First-principles data

[LDA] CaSr2Se3 in P-3m1: formation energy = -2.10 eV per atom
[GFN1-xTB (tight binding)] ordered Si0.4375Ge0.5625 in P3m1, under uniaxial strain of +2.4% in the [0001] direction: volume = 23.6 Å³ per atom
[PBEsol+DMFT] SnInNi in I4/mmm: largest lasting moment of a d shell in the paramagnet = 0.042 μB, largest instantaneous moment of a d shell = 0.940 μB, mass enhancement of the quasiparticles = 1.134
[r2SCAN] GaB2P3 in P3m1, under 4 GPa: lattice constant a = 3.375 Å, lattice constant c = 8.454 Å, density = 3.670 g/cm³, mean distance to the nearest neighbour = 2.006 Å, shortest distance from P to its first shell of neighbours = 1.944 Å, longest distance from P to its first shell of neighbours = 2.043 Å
[HSE06] Cu5TiSb in P4/mmm: computed band gap = 0.00 eV
[PBEsol] AsO2 in C2/c: computed smallest direct gap = 2.180 eV
[PBEsol] In2Ga3As3Bi2 in R3m (remark: without LO-TO splitting): highest zone-center phonon = 236 cm⁻¹
[HSE06] Ba2RhVO6 in Fm-3m, on the lattice of Ba2RhNbO6: computed smallest direct gap = 1.694 eV
[PBEsol] AlCo2La in R-3m, at the lattice parameters of LaPd2Al: lowest optical phonon at the zone centre (negative if imaginary) = 71.15 cm⁻¹
[PBEsol] PbHf10Si in C2/m: volume = 20.8 Å³ per atom
[r2SCAN] Zn4BeSe3Te2 in Imm2 (remark: without LO-TO splitting): highest zone-center phonon = 481 cm⁻¹
[HSE06] CoRu4Mo in R3, +0.8% equibiaxial strain in (0001): volume = 13.2 Å³ per atom
[r2SCAN] RuSe2 in Pnnm: volume = 18.4 Å³ per atom; vs experiment: RuSe2 (Pa-3): volume = 17.41 Å³/atom (diffraction)
[TASK] Al2AgCuSe4 in I-4: hole mass (harmonic mean over directions) = 0.837 m_e
[PBEsol] Be6Te5O in P31m: electron effective mass = 0.39 electron masses
[evGW0@r2SCAN] Na2MgHgF6 in R3, +1% uniaxial strain along [1-100], other dimensions held: computed band gap = 7.07 eV